Calculated properties

Experimentally, AlPO4 (P3121) has a volume of 12.88 Å³/atom (298 K, diffraction). At the PBEsol level, berlinite (AlPO4) shows an atomic volume of 13.2 A^3/atom.
Experiment gives AgAsO3 (Pca21) a volume of 13.57 Å³/atom (diffraction). According to LDA, AgAsO3 [R3m] (remark: doubtful: it relaxed to a cell whose proportions differ from the given one's by over 8%) has an atomic volume of 10.3 A^3/atom.
According to PBEsol, Gd2AsO2 [I4/mmm] has an atomic volume of 18.2 A^3/atom.
At the PBE level, ordered Cd0.5Zn0.5Se0.5Te0.5 [R3m] shows an atomic volume of 23.5 A^3/atom.
At the RPBE level, HgMg3S2Se2 [Cmm2] shows an atomic volume of 26.7 A^3/atom.
At the PBEsol level, Hg3P2 [Ia-3] shows an atomic volume of 23.8 A^3/atom.
At the PBE level, Co3NiSb2As6 [P2/m] shows an atomic volume of 17.2 A^3/atom.
At the SevenNet-0 (machine-learned potential) level, PbTi2HfO6 [P4/mmm] shows an atomic volume of 11.9 A^3/atom.
As measured, WSi2 (I4/mmm) has a volume of 13.48 Å³/atom (diffraction). At the PET-OMat-S (machine-learned potential) level, WSi2 [Fddd] shows an atomic volume of 15.7 A^3/atom.
When unstrained HfN (Fm-3m) is measured, the volume is 11.53 Å³/atom (diffraction). At the revPBE level, HfN [P63/mmc] (+1.2% [0001] uniaxial strain) shows an atomic volume of 12.0 A^3/atom.
When Ni (Fm-3m) is measured, the volume is 10.94 Å³/atom (293 K, diffraction). At the LDA level, Ni [P63/mmc] shows an atomic volume of 10.0 A^3/atom.
According to PBE+U, CrTeO3F [P21/c] has an atomic volume of 13.6 A^3/atom.
At the rigid-ion Morse (force field) level, SnSi3O8 [P3] (at 1.5 GPa) shows an atomic volume of 18.1 A^3/atom.
At the PBE level, La2CoNiS6 [R-3] shows an atomic volume of 18.8 A^3/atom.
Experimentally, BaTiO3 (Amm2) has a volume of 12.85 Å³/atom (diffraction). According to PBEsol, BaTiO3 [Amm2] has an atomic volume of 12.7 A^3/atom.
At the PET-OMat-S (machine-learned potential) level, Hf2Ti5IrSi8 [Pm] (+1.2% biaxial strain in the (010) plane) shows an atomic volume of 15.5 A^3/atom.